According to HSE06 hybrid DFT, Ag3O2 (space group R-3m) has a DOS within ~0.4 eV of EF of 0.443 states/eV per atom and a highest Γ-point phonon frequency of the simulation cell of 586.1 1/cm.

According to r2SCAN meta-GGA, TiCuAg (space group P63/mmc) has a DOS within ~0.4 eV of EF of 0.712 states/eV per atom, a highest Γ-point phonon frequency of the simulation cell of 219.6 1/cm and a ΔE_mix vs. P6/mmm TiCu2 and P6/mmm TiAg2 of 34.03 meV per atom.

According to DFT-LDA, ZnCN2 (zinc cyanamide) (space group R-3m) has an electron effective mass of 0.66 mₑ.

At the DFT (PBEsol) level, Zr2ZnGa5 (space group Cmmm) shows a DOS within ~0.2 eV of EF of 0.467 states/eV per atom, an arithmetic mean of the Voigt and Reuss shear moduli of 74.40 GPa, a Young's modulus (Voigt–Reuss–Hill average) of 181.9 GPa, a VRH Poisson's ratio of 0.222, an aggregate compressional wave velocity VP of 5.324 km s⁻¹ and a polycrystalline transverse sound velocity of 3.181 km s⁻¹.

According to GFN1-xTB (tight binding), PbTe (lead telluride) (space group P63/mmc) has a lowest Γ-point phonon frequency excluding acoustic modes (imaginary reported as negative) of 58.16 1/cm.

According to r2SCAN meta-GGA, Al3PSb2 (space group P3m1) (uniaxially strained by -1.6% along [0001]) has an E_strain of 2.504 meV per atom and a uniaxial tensile stress (negative in compression) of -1.897 GPa.

According to r2SCAN meta-GGA, CoPdNi2 (space group R3m) has a DOS within ~0.2 eV of EF of 1.028 states/eV per atom, a mean Fermi velocity ⟨vF⟩ of 3.327 10⁵ m/s, a spin polarization near the Fermi level of -69.43 % and a maximum local spin moment of 2.062 Bohr magnetons.

At the DFT (PBEsol) level, wurtzite AlAs (space group P63mc) shows a mean atomic volume of 23 Å3/atom. Measurements on AlAs (F-43m) find a volume of 22.67 Å³/atom (diffraction).

At the DFT-LDA level, Cu2RhAl3 (space group Cmmm) shows a DOS within ~0.2 eV of EF of 0.233 states/eV per atom.

At the SCAN+rVV10 level, Cu2VTeS3 (space group Cm) shows a mean atomic volume of 22 Å3/atom.

According to MS0, La2Ag2O5 (space group C2/m) (biaxial ε∥ = -3%, (100) plane) has a DOS within ~0.2 eV of EF of 0.268 states/eV per atom.

At the HSE06+D3 level, Li2HfCl6 (space group R-3) (-1% uniaxial strain along [11-20]) (remark: without LO-TO splitting) shows a top zone-centre optical mode of 335 1/cm.

At the DFT (PBEsol) level, InAg6Al (space group P-6m2) shows a DOS within ~0.2 eV of EF of 0.296 states/eV per atom.

According to PET-OMAD-S (machine-learned potential), Ag3Pd (space group Pm-3m) has a mean atomic volume of 16 Å3/atom.

According to r2SCAN meta-GGA, Ba4SbICl4 (space group Cm) (uniaxially strained by +0.5% along [010]) has a mean atomic volume of 39 Å3/atom.

According to PET-OMAD-S (machine-learned potential), Sc2AsSe (space group P4/mmm) has a C44 of 35.74 GPa, a VRH Poisson's ratio of 0.262, an aggregate compressional wave velocity VP of 5.603 km s⁻¹, a polycrystalline transverse sound velocity of 3.184 km s⁻¹ and a Debye temperature from elastic constants of 390.2 K.

At the DFT (PBEsol) level, BaCu2SiS4 (space group I-42m) (remark: doubtful) shows an average electronic part of the relative permittivity of 7.518 and a mean long-wavelength refractive index of 2.742.

At the r2SCAN meta-GGA level, Si7C (space group Pmm2) (uniaxially strained by +2.4% along [010]) (remark: without LO-TO splitting) shows a top zone-centre optical mode of 681 1/cm.

According to PET-OMat-S (machine-learned potential), AlBN2 (space group P-4m2) (at 5 GPa) has a κl,avg (300 K) of 133.1 W/mK, a lattice thermal conductivity perpendicular to the c axis at 300 K of 151.7 W/mK, a κL along the c axis at 300 K of 95.89 W/mK and an average lattice thermal conductivity of the isotopically pure crystal at 300 K of 136.8 W/mK.

According to r2SCAN meta-GGA, GdCoSi3 (space group Fmm2) has a mean atomic volume of 16 Å3/atom.

At the r2SCAN meta-GGA level, AlGa2PAs2 (space group I-4m2) (uniaxially strained by +2% along [100]) (remark: without LO-TO splitting) shows a top zone-centre optical mode of 389 1/cm.

According to r2SCAN meta-GGA, Rb4I3BrF4 (space group Amm2) has a mean atomic volume of 30 Å3/atom.

At the r2SCAN+rVV10 level, ZrSn2Se4Te2 (space group P3m1) (biaxial ε∥ = +1.5%, (0001) plane) shows a DOS within ~0.2 eV of EF of 0.102 states/eV per atom.

According to MACE-MPA-0 (machine-learned potential), Ti3NiPd2Ge3 (space group Amm2) (+4.5% uniaxial strain along [100], other dimensions held) has a lowest Γ-point phonon frequency excluding acoustic modes (imaginary reported as negative) of 75.09 1/cm.